Simulation summary

With r²SCAN, we obtain for RhNiMg$_{2}$ (No. 225) a volume of 14 A^3/atom.

With r²SCAN, we obtain for YNpCN (P4/nmm) a density of 9.43 g/cc, a cohesive energy of the solid of 6.28 eV atom⁻¹ and a D(E$_{F}$) of 0.32 per eV per atom.

With r²SCAN+U, we obtain for Cr$_{2}$Ni$_{2}$O$_{7}$ (No. 12) a density of 4.39 g/cc.

With r²SCAN, we obtain for BeP$_{2}$O$_{6}$ (No. 122) a formation enthalpy of -2.5 eV atom⁻¹.

Calculations on CaTlF$_{5}$ (No. 123) with HSE06 yield a calculated smallest direct gap of 3.46 eV.

Calculations on TiOSe (No. 198) with r²SCAN+rVV10 yield a total magnetic moment per atom of 0.0 μ_B/atom.

With PBE, we obtain for WBi$_{2}$O$_{6}$ (No. 41) a calculated smallest direct gap of 2.37 eV.

With r²SCAN+U, we obtain for MnCrO3(OH) (Cc) a density of 4.80 g/cc.

When WMgBa2O6 (Fm-3m) is measured, the volume is 13.35 Å³/atom (diffraction). With r²SCAN, we obtain for double perovskite WMgBa$_{2}$O$_{6}$ a volume of 13 A^3/atom.

With r²SCAN+U, we obtain for FeZn$_{2}$O$_{3}$ (No. 36) a largest atomic magnetic moment of 3.30 μB and a min(E$_{non}$-FM) − E$_{FM}$ of -65 meV per magnetic atom.

With PBE, we obtain for FeNiPt2 (P4/mmm) a PBE magnetocrystalline anisotropy field of 6.8 T, a magnetic hardness parameter κ (PBE) of 1.81, a BH_max limit (DFT-PBE) of 211 kJ/m³ and a magnetization μ_0M (PBE) of 1.03 T.

Calculations on Pa$_{2}$O$_{4}$S (No. 166) with r²SCAN+rVV10 yield a formation enthalpy of -3.4 eV atom⁻¹.

With PBE, we obtain for MgLa$_{2}$ (No. 139) a shear modulus G of 17 GPa and a Young modulus of 43 GPa.

Calculations on Pb$_{2}$Rh$_{2}$Ba (No. 139) with r²SCAN yield a formation enthalpy of -0.4 eV atom⁻¹.

With HSEsol, we obtain for Cs3P7 (R3) a calculated band gap of 2.0 eV.

Calculations on BeGeN$_{2}$ (No. 8) with HSE06 yield a volume of 9 A^3/atom.

Calculations on AgSrO$_{2}$ (No. 123) with r²SCAN yield a volume of 15 A^3/atom.

Calculations on HfTc3B2 (P6/mmm) with r²SCAN yield a formation enthalpy of -0.3 eV atom⁻¹.

With r²SCAN, we obtain for CsSrOsO4 (P4/nmm) a calculated band gap of 0.8 eV.

With r²SCAN, we obtain for WTaB$_{4}$ (No. 187) a volume of 10 A^3/atom.

Calculations on W$_{3}$CuTeI$_{5}$ (No. 2) with r²SCAN+rVV10 yield a formation enthalpy of -0.1 eV atom⁻¹.

With HSE06, we obtain for BiAgSCl$_{2}$ (No. 63) a calculated smallest direct gap of 1.97 eV.

Calculations on MnLi$_{2}$Cl$_{4}$ (No. 74) with r²SCAN+U+rVV10 yield a density of 2.48 g/cc and a signed distance to the hull of all other phases (positive above) of -1 meV/atom.

With r²SCAN, we obtain for AgLaSi (No. 187) a density of 6.39 g/cc, a signed distance to the hull of all other phases (positive above) of 42 meV/atom, a cohesive energy of the solid of 4.40 eV atom⁻¹ and a D(E$_{F}$) of 0.50 per eV per atom.